First-principles data

With DFT-PBEsol, we obtain for LaAlNb2O8 (space group P2) an average volume per atom of 11.9 Å³/atom.
With r2SCAN+D3(BJ), we obtain for VPt2S4Te2 (space group C2/m) an average volume per atom of 21.5 Å³/atom.
Calculations on β-MoB (space group Cmcm) with PET-OMat-S (machine-learned potential) yield an average volume per atom of 10.4 Å³/atom. In the lab, MoB (I41/amd) shows a volume of 10.23 Å³/atom (diffraction).
With rVV10, we obtain for WMoSSe3 (space group P2/m) an average volume per atom of 20.7 Å³/atom.
With SevenNet-l3i5 (machine-learned potential), we obtain for Sc4AlInSe2 (space group P2/m) an average volume per atom of 21.8 Å³/atom.
With PET-MAD-S 1.6+D3(BJ) (machine-learned potential), we obtain for Cd2Sn2As3Sb (space group P1) an average volume per atom of 29.4 Å³/atom.
Calculations on In4Al2B2Sb7As (space group Imm2) with MACE-MPA-0 (machine-learned potential) yield an average volume per atom of 29.0 Å³/atom.
Calculations on MgZrZnSn (space group P-1) with DFT-HSE06 yield an average volume per atom of 19.6 Å³/atom.
With rev-vdW-DF2, we obtain for TiCl2 (space group C2/m) an average volume per atom of 19.6 Å³/atom.
Calculations on Zr2CoNiPd2Ge3 (space group Amm2) with DFT-r2SCAN yield an average volume per atom of 15.5 Å³/atom.
Calculations on Li2SrSe2 (space group P-3m1) with DFT-HSE06 yield an average volume per atom of 23.1 Å³/atom.
Calculations on Zr7ScPb8 (space group Cm) with DFT-PBEsol yield an average volume per atom of 23.9 Å³/atom.
Calculations on In4AlP3As2 (space group Imm2) with MACE-MPA-0 (machine-learned potential) yield an average volume per atom of 26.4 Å³/atom.
Calculations on Au2Ag7Ga2 (space group C2/m) with PET-OMAD-S (machine-learned potential) yield an average volume per atom of 16.8 Å³/atom.
With DFT-r2SCAN, we obtain for HfZrCo2Zn (space group Imm2) an average volume per atom of 15.4 Å³/atom.
Calculations on Hf4GaGeB2 (space group Amm2) with PET-OMat-S (machine-learned potential) yield an average volume per atom of 17.4 Å³/atom.
With PET-OMat-S (machine-learned potential), we obtain for PrAsO4 (space group I41/a) an average volume per atom of 13.3 Å³/atom.
Calculations on rutile-type CaCl2 with DFT-r2SCAN yield an average volume per atom of 28.5 Å³/atom. When CaCl2 (Pnnm) is measured, the volume is 28.09 Å³/atom (diffraction).
With rVV10, we obtain for Al2BN3 (space group Amm2) an average volume per atom of 11.7 Å³/atom.
With CHGNet 0.3.0 (machine-learned potential), we obtain for UAs2 (space group Pnma) an average volume per atom of 21.4 Å³/atom. Experimentally, UAs2 (P4/nmm) has a volume of 21.15 Å³/atom (diffraction).
With revM06, we obtain for Sr2SiGeH12 (space group R-3m) an average volume per atom of 10.3 Å³/atom.
With HSE06+D3, we obtain for SnTeS4 (space group C2/m) an average volume per atom of 24.4 Å³/atom.
Calculations on BaCa2O3 (space group P-3m1) with MACE-MPA-0 (machine-learned potential) yield an average volume per atom of 16.5 Å³/atom.
With DFT-PBEsol, we obtain for ZrTiGe (space group Ima2) an average volume per atom of 17.7 Å³/atom.
Calculations on ScTiNi (space group P-62m) with DFT-PBEsol yield an average volume per atom of 16.3 Å³/atom.
With DFT-HSE06, we obtain for K2MnI6 (space group Fm-3m) an average volume per atom of 40.5 Å³/atom.
With DFT-r2SCAN, we obtain for TlHF2 (space group I4/mcm) an average volume per atom of 15.3 Å³/atom.
With DFT-r2SCAN, we obtain for Co3NiB4 (space group Pm) an average volume per atom of 7.7 Å³/atom.
Calculations on Pt6Cu5Al (space group Cmmm) with DFT-r2SCAN yield an average volume per atom of 13.5 Å³/atom.
With DFT-r2SCAN, we obtain for MgO (space group P63mc) an average volume per atom of 11.9 Å³/atom. Measurements on MgO (Fm-3m) find a volume of 9.34 Å³/atom (diffraction).
Calculations on KOsOCl4 (space group C2/m) with rVV10 yield an average volume per atom of 22.2 Å³/atom.
Calculations on Fr2Sb3 (space group Fmmm) with DFT-HSE06 yield an average volume per atom of 52.5 Å³/atom.